Simulation summary

| Compound | Symmetry | experiment | Functional | V/N [Å³ per atom] |
|---|---|---|---|---|
| ScBiO$_{3}$ | Cc | ScBiO3 (C2): volume = 13.73 Å³/atom (diffraction) | MACE-MPA-0+D3(BJ) (machine-learned potential) | 13.8 |